Pr2(C2O4)3·6H2O (P21/c): calculated and measured properties

### Volume
| source | value | notes |
|---|---|---|
| r²SCAN+rVV10 | 10.38 Å³/atom | calculated |
| lab | 10.83 Å³/atom | 298 K, diffraction |